Calculated properties

orthorhombic molybdenum tungsten boride (MoWB) (space group Cmcm) | GGA-PBEsol (remark: doubtful) | ħω_p (directional average) 5.560 eV
ScAlPAs (space group Cc) | WC | theoretical Eg 1.20 eV
trigonal magnesium beryllium zinc selenide (MgBeZn2Se4) (space group P3m1) | GGA-PBEsol | hole conductivity effective mass (directional harmonic mean) 0.382 mₑ | Hill-averaged shear modulus GH 25.02 GPa | polycrystalline Young's modulus (Hill) 66.11 GPa | c11 95.54 GPa | c12 45.22 GPa
tetragonal lithium scandium oxide (LiScO2) (space group I-42d) | r²SCAN+D3(BJ) | low-frequency dielectric constant 7.6
hexagonal magnesium nitride (Mg3N2) (space group P6_3/mmc), -1.5% biaxial strain in the (0001) plane | DFT-LDA (remark: without LO-TO splitting) | highest optical phonon frequency at Γ 702 cm-1
tetragonal Al2Cu2Ag2ZrHf (space group P-4m2) | TM | density of states within about 0.2 eV of the Fermi energy 0.346 states/eV per atom
hexagonal cesium silver gold telluride (Cs2AgAuTe2) (space group P-6m2) | PET-OMat-S+D3(BJ) (machine-learned potential) | incompressibility 28 GPa
orthorhombic intermetallic MnPtNi4 (space group Cmmm), +1.5% uniaxial strain along [100] | r²SCAN | magnetic moment 1.17 μB per atom
orthorhombic palladium mercury oxide (Pd3HgO6) (space group Cmmm) | DFT-LDA | density of states within about 0.2 eV of the Fermi energy 0.222 states/eV per atom
orthorhombic Zn5TeSe4 (space group Immm) | GGA-PBEsol | wavenumber of the lowest-lying optical phonon at the Brillouin zone centre (negative if imaginary) -46.68 cm-1
pyrophanite (TiMnO3) | mBEEF | largest local spin magnetic moment μ_spin 4.478 μ_B [expt.: ordered moment = 4.55 μB (powder, for Mn, 4.2 K, neutron diffraction)]
tetragonal TiSiO4 (space group I-4) | LDA+U | atomic volume 20.6 Å3/atom
tetragonal magnesium zinc oxide (Mg3ZnO4) (space group P4/nmm) | SOGGA | formation energy per atom -2.39 eV atom⁻¹
tetragonal titanium zirconium carbide (Ti4ZrC4) (space group I4/m) | MACE-MPA-0 (machine-learned potential) (remark: without LO-TO splitting) | highest optical phonon frequency at Γ 640 cm-1
tetragonal Al3CuAs2Se2 (space group P-4m2) | DFT-LDA | θD from the mean sound velocity 339.7 K
hexagonal intermetallic MoCu3 (space group P6_3/mmc) | BEEF-vdW | formation energy per atom 0.36 eV atom⁻¹
monoclinic Cu4SiGeSe6 (space group Cm) | r²SCAN | unit cell dimension a 6.791 Å | lattice constant b 11.63 Å | c 6.791 Å | ρ 5.418 g/cc | mean nearest-neighbor separation 2.347 Å | β (conventional cell) 108.8 °
Mn4Fe2Si3Ge3 (space group Imm2) | PBEsol+DMFT | theoretical Eg 0.00 eV
rhombohedral magnesium cadmium mercury telluride (MgCd2Hg2Te5) (space group R3m), +2% biaxial strain in the (0001) plane | r²SCAN | wavenumber of the lowest-lying optical phonon at the Brillouin zone centre (negative if imaginary) 16.83 cm-1
monoclinic ZnHgMg2Cd2S6 (space group Cm) | GGA-PBEsol | incompressibility 62 GPa
Cu2GaBTe3Se (space group P1) | PET-MAD-S 1.6 (machine-learned potential) | Hill-averaged shear modulus GH 32.33 GPa | polycrystalline Young's modulus (Hill) 82.56 GPa | max. Γ phonon freq. (computed cell) 487.7 cm-1 | formation energy referenced to the I-4 phases of Cu2GaBSe4 and Cu2GaBTe4 14.02 meV atom⁻¹ | Poisson's ratio (Voigt–Reuss–Hill average) 0.277 | longitudinal wave velocity of the polycrystalline aggregate 4.175 km s⁻¹
Mg2NbPd3 (space group P4/mmm), -1% biaxial strain in the (100) plane | r²SCAN | atomic volume 15.5 Å3/atom
rhombohedral intermetallic Ti2PtAl3 (space group R-3m) | vdW-DF-cx | theoretical Eg 0.00 eV
monoclinic WSeTe (space group C2/m), -3% biaxial strain in the (100) plane, other dimensions held | r²SCAN+D3(BJ) | mean nearest-neighbor separation 2.591 Å | min. Te–1NN distance 2.783 Å | first-shell Te bond distance (max.) 2.795 Å